Computed values

Cd2 F6 Mg1 [P3̄1m, no. 162] / r²SCAN / electron effective mass 0.50 m_e
Pb3 S4 Se2 Sn3 [P3m1, no. 156] / LDA / bulk modulus K 61 GPa
In1 Si1 Ti2 [P4/mmm, no. 123] / MS1 (remark: doubtful) / average vF 3.756 10⁵ m/s
spinel Ni₂GeO₄, at a pressure of 16 GPa / vdW-DF2 / magnetization M 0.57 Bohr magnetons per atom
Be1 Cd4 S4 Se1 [R3m, no. 160] / MACE-MPA-0 (machine-learned potential) / bulk modulus K 53 GPa
Au1 Ni1 [Pm3̄m, no. 221] / HSE06 / formation energy per atom 0.22 eV atom⁻¹
ordered Mg₀.₇₅Hg₀.₂₅S [P4̄3m, no. 215], at a pressure of 1 GPa / PBEsol+D3(BJ) / cell volume per atom 22.6 Å^3/atom
Ge1 Pb1 Sn1 [P3m1, no. 156] / HSE06 / theoretical Eg 0.00 eV
In2 La1 O6 Sc1 [R3̄, no. 148] / PBEsol / wavenumber of the lowest-lying optical phonon at the Brillouin zone centre (negative if imaginary) 104.7 cm⁻¹ / direction-averaged optical dielectric constant 4.256 / long-wavelength refractive index n∞ averaged over polarisation directions 2.063 / ne − no -0.096
ordered SnSe₁.₂₅S₀.₇₅ [Cm, no. 8] / HSE06 / energy relative to the composition-weighted average of SnS₂ and SnSe₂ in their Fd3̄m forms 5.006 meV/atom
Ba1 Ga2 H6 [R3m, no. 160] / HSE06+D3(BJ) (remark: doubtful) / directional harmonic mean hole mass ⟨1/mh*⟩⁻¹ 0.963 m_e
2H-YCuO2 [P63/mmc], +1.6% uniaxial strain along [0001] / PBEsol / wavenumber of the lowest-lying optical phonon at the Brillouin zone centre (negative if imaginary) 42.83 cm⁻¹ / direction-averaged optical dielectric constant 5.054 / long-wavelength refractive index n∞ averaged over polarisation directions 2.248
Au1 In4 Ni3 [Im3̄m, no. 229] / HSE12 / theoretical Eg 0.00 eV
Au4 Mn1 [C2/m, no. 12] / BEEF-vdW (remark: not the ground state) / cell volume per atom 18.1 Å^3/atom
Cu1 Fe1 N1 [P4/nmm, no. 129], at a pressure of 4 GPa / PBEsol (remark: without LO-TO splitting) / ω_max(Γ) 521 cm⁻¹
Ge2 Nb1 Ti2 Zr1 [P4mm, no. 99] / HISS / N(E) within ~0.2 eV of EF 0.552 states/eV per atom
ScZrSi2P2 [P4mm] / PET-MAD-S 1.6 (machine-learned potential) / formation energy per atom -0.80 eV atom⁻¹
Li1 S5 Se3 [P1, no. 1] / r²SCAN+D3(BJ) (remark: doubtful: this method may have relaxed the cell to another structure than the given one) / N(E) within ~0.4 eV of EF 0.173 states/eV per atom
Y2O3 [Pbcn], at 5 GPa / r²SCAN / cell volume per atom 13.7 Å^3/atom; vs experiment: Y2O3 (Ia-3) at ambient pressure: volume 14.87 Å³/atom (diffraction)
In1 N1 Sc2 Y1 [P4/mmm, no. 123], +0.75% [110] uniaxial strain / HSE06 / cell volume per atom 19.3 Å^3/atom
Bi1 Hf1 Rh1 [F4̄3m, no. 216] / PET-OMat-S (machine-learned potential) (remark: without LO-TO splitting) / ω_max(Γ) 176 cm⁻¹
S3 Se4 Sn7 [R3m, no. 160] / PBEsol (remark: without LO-TO splitting) / ω_max(Γ) 220 cm⁻¹
Y2O2Se [P-3m1], +3.6% biaxial strain in the (0001) plane, other dimensions held / PBEsol / strain energy Es 34.04 meV/atom / average in-plane stress (tensile positive) 8.339 GPa
Ga5 Mg1 [P6̄2m, no. 189] / r²SCAN (remark: doubtful) / N(E) within ~0.2 eV of EF 0.339 states/eV per atom